Calculated properties

Task: estimate the r²SCAN result for NiHfS2 (P63mc).
Answer: average volume per atom 16.7 Å³ per atom

Task: estimate the GGA-PBE result for SrPbO3 (Pnma).
Answer: average volume per atom 15.3 Å³ per atom
In the lab, it shows a volume of 14.54 Å³/atom (diffraction).

Task: estimate the GGA-PBE result for UB9 (R-3m).
Answer: average volume per atom 8.5 Å³ per atom

Task: estimate the HSE result for β-Fe₂O(PO₄).
Answer: average volume per atom 11.2 Å³ per atom
In the lab, Fe2O(PO4) (I41/amd) shows a volume of 11.08 Å³/atom (293 K, diffraction).

Task: estimate the r²SCAN+rVV10 result for Sr₂GeS₄ (P2₁, no. 4).
Answer: average volume per atom 25.0 Å³ per atom

Task: estimate the r²SCAN result for Lu2Mn3Ir (P63/mmc).
Answer: average volume per atom 17.6 Å³ per atom

Q: What does r²SCAN give for Ca₂Ni₃Ge₂Si₂ (Cmcm, no. 63) (nonmagnetic calculation)?
A: The average volume per atom is 16.6 Å³ per atom.

Task: estimate the GGA-PBE result for potassium aurate(III) (KAuO₂) (Cmcm, no. 63).
Answer: average volume per atom 20.6 Å³ per atom
Experiment gives KAuO2 (Pmmm) a volume of 15.75 Å³/atom (diffraction).

Q: What does r²SCAN+rVV10 give for lithium neodymium telluride (Li₂NdTe₂) (P-3m1, no. 164)?
A: The average volume per atom is 26.4 Å³ per atom.

Q: What does r²SCAN give for Ni3S4 (Fd-3m)?
A: The average volume per atom is 14.9 Å³ per atom.
In the lab, it shows a volume of 15.10 Å³/atom (diffraction).

Task: estimate the r²SCAN result for Cs₂AgSbF₁₁ (P1, no. 1).
Answer: average volume per atom 18.3 Å³ per atom

Q: What does r²SCAN+U give for zinc iron scandium oxide (Zn₂FeScO₅) (P6₃/mmc, no. 194)?
A: The average volume per atom is 11.6 Å³ per atom.

Q: What does r²SCAN give for protactinium zinc arsenide (Pa₂ZnAs₄) (I-42d, no. 122)?
A: The average volume per atom is 22.2 Å³ per atom.

Task: estimate the r²SCAN result for PuPdAs (P63/mmc).
Answer: average volume per atom 21.0 Å³ per atom

Task: estimate the r²SCAN result for the Cs-Na compound CsNa₂ (I4/mcm, no. 140).
Answer: average volume per atom 63.1 Å³ per atom

Q: What does r²SCAN give for Sr2Fe4CP3 (Amm2)?
A: The average volume per atom is 16.5 Å³ per atom.

Q: What does r²SCAN+U give for Fr2Rb2V3F10 (I4/mmm)?
A: The average volume per atom is 16.8 Å³ per atom.

Q: What does r²SCAN give for magnesium monoxide (MgO) (F-43m, no. 216)?
A: The average volume per atom is 11.9 Å³ per atom.
Experiment gives MgO (Fm-3m) a volume of 9.34 Å³/atom (diffraction).

Q: What does r²SCAN+U give for KCo4O5 (C2/m)?
A: The average volume per atom is 10.7 Å³ per atom.

Q: What does GGA-PBE give for the Li-Tm compound Li₃Tm (Fm-3m, no. 225)?
A: The average volume per atom is 22.7 Å³ per atom.

Q: What does r²SCAN give for RbLu2OF5 (Pm)?
A: The average volume per atom is 13.3 Å³ per atom.

Task: estimate the r²SCAN result for scandium uranium oxide (ScUO₃) (Imma, no. 74).
Answer: average volume per atom 13.2 Å³ per atom

Task: estimate the HSE result for CsRbNi2F6 (Fm-3m).
Answer: average volume per atom 14.3 Å³ per atom

Q: What does r²SCAN give for KCu3V4O12 (Im-3)?
A: The average volume per atom is 9.6 Å³ per atom.